First-principles data

- chalcopyrite silver aluminum diselenide, r2SCAN-optimized structure: r2SCAN with independent particles and HSE06's gap, where absorption reaches 1 per μm calculated Eg^opt 2.50 eV; vs experimental value: band gap = 2.55 eV